Within LDA, AlInB2Sb4 (Cm) (-3% biaxial strain in the (001) plane) is found to have a density of states within about 0.2 eV of the Fermi level of 0.148 states/eV per atom.
Within PET-OMat-S (machine-learned potential), Nb2ZrHfO8 (P2/m) (+0.8% uniaxial strain along [001]) is found to have a volume of 11 Å³ per atom.
TiSiS4 (P2) was studied in GGA-PBE, where its calculated smallest direct gap equals 0.987 eV.
InSn (P63/mmc) (+1% biaxial strain in the (11-20) plane, other dimensions held) was studied in MACE-MPA-0 (machine-learned potential) (remark: without LO-TO splitting), where its top optical phonon equals 112 cm⁻¹.
ZnMgO2 (Pmn21) (+1.6% biaxial strain in the (001) plane, other dimensions held) was studied in GLLB-SC, where its calculated smallest direct gap equals 3.937 eV. In experiments on ZnMgO2 (alloy, P63mc), the band gap is 4.5 eV (film).
Co2BaB2O6 (I4/mcm) was studied in PBE+U, where its calculated gap between filled and empty bands at the mesh's k-points, which can be wider than the band gap (0 if under 0.1 eV) equals 2.10 eV.
Within vdW-DF-cx, VRuO4 (Cmmm) is found to have a calculated band gap of 0.0 eV.
NaAuTe4 (P2/c) (at 4 GPa) was studied in GGA-PBE, where its volume equals 29 Å³ per atom.
Within PET-MAD-S 1.6 (machine-learned potential), half-Heusler SnNiZr (-2% biaxial strain in the (001) plane) is found to have a lowest optical phonon at the zone centre (negative if imaginary) of 189.1 cm⁻¹.
Pt3Ti3GeSi2 (P-6) (on the lattice of Ti3Co3GeSi2) was studied in revPBE, where its density of states within about 0.2 eV of the Fermi level equals 0.558 states/eV per atom.
Within GW (G₀W₀@PBE), SnHfO4 (P-3m1) (+1% biaxial strain in the (0001) plane) is found to have a calculated smallest direct gap of 3.623 eV.
SnGeSi (Imm2) (+3% uniaxial strain along [100]) was studied in GGA-PBE (remark: doubtful), where its density of states within about 0.2 eV of the Fermi level equals 0.070 states/eV per atom.